First-principles data

[r2SCAN] ScBiSb2Se6, neutral missing Sb atom (6-fold site) in a sheet, supercell of 20 atoms: vertical distance between the top and bottom atoms = 6.590 Å, average outward breathing displacement of the defect's nearest neighbours = -0.045 Å, greatest distance moved by any host atom = 0.275 Å
[r2SCAN] In5PAs2Sb2 [Imm2], (100) surface, 4.4 Å film: E_vac − E_CBM = 3.6 eV
[r2SCAN] Mn4OsSi [P2/m]: total magnetic moment per atom = 2.1 μB per atom
[HSE06+D3(BJ)] Mo4S2Se3Te3 [P1], Sb replacing Te (site 2 of 3), site fraction 1/6 (remark: doubtful: it includes the strain energy of another functional's geometry): substitution energy E_sub = 1.3 eV
[PBEsol+DMFT] YNi4Sb2 [P4_2/mnm]: max. long-lived d moment (PM state) = 0.115 Bohr magnetons, largest instantaneous d-shell moment m_inst = 0.982 Bohr magnetons, quasiparticle mass enhancement = 1.516
[HSE06] Ti2Pt3Pd3 [P6_3/mmc], neutral missing Pt atom, supercell of 48 atoms: near-Fermi-level density of states (DOS, window half-width ≈ 0.4 eV) = 0.197 states/eV per atom
[PET-OMAD-S (machine-learned potential)] BaIrPdIn2 [P4/nmm], neutral In vacancy (4-fold site), 30-atom cell, from the pure elements: formation energy = 2.6 eV
[rev-vdW-DF2] GeSeS [Pc]: heat of formation = -0.3 eV atom⁻¹
[PBEsol] Ag2Cu3Al8(110) surface [Cmmm], 13.7-Å-thick slab: surface energy per unit area = 1.1 J m-2
[PBEsol] Zr3GaO [Cmcm]: B_0 = 156 GPa
[r2SCAN] Ti5Zn4Al [P4/mmm]: near-Fermi-level density of states (DOS, window half-width ≈ 0.2 eV) = 0.477 states/eV per atom, spin polarisation in the vicinity of the Fermi level = 15.22 %, largest local magnetic moment (spin contribution) = 0.817 Bohr magnetons
[vdW-DF-C09] ZrTaMo2S8 [P-6m2]: near-Fermi-level density of states (DOS, window half-width ≈ 0.4 eV) = 0.285 states/eV per atom
[r2SCAN] ordered Mg0.875Zn0.125 [P3m1], neutral missing Mg atom (site 3 of 3), supercell of 72 atoms: average outward breathing displacement of the defect's nearest neighbours = -0.038 Å, greatest distance moved by any host atom = 0.047 Å
[HSE06] Gd2O3 [Ia-3], Cd replacing Gd (site 2 of 2), site fraction 1/16: theoretical widest band gap in the vicinity of the Fermi level = 3.938 eV, M_tot per cell = 104 Bohr magnetons, largest local magnetic moment (spin contribution) = 6.935 Bohr magnetons [expt.: undoped Gd2O3 (Ia-3): band gap = 5.4 eV (at an unstated temperature)]
[mTASK] Mg6Bi2N(111) surface [Fm-3m], 5.2-Å-thick slab: theoretical bandgap = 0.0 eV
[BEEF-vdW] WMoVSe6, neutral Mo-on-Se antisite (next to 2 Mo and 1 W) in a sheet, supercell of 27 atoms (remark: doubtful): VBM depth below vacuum = 4.9 eV